First-principles data

We ran PBEsol on InAlPSb (#156) and found that its volume is 27.2 Å^3/atom.
When YAlO3 (yttrium orthoaluminate) (#167) (initially R3c) is calculated with PBE, the volume is 10.4 Å^3/atom. In experiments on YAlO3 (P63/mmc), the volume is 12.34 Å³/atom (diffraction).
We ran PET-OMAD-S (machine-learned potential) on Hf2Sn2S7Te (#8) (6 GPa) and found that its volume is 21.1 Å^3/atom.
When W3HfSi5 (#8) is calculated with r2SCAN, the volume is 14.8 Å^3/atom.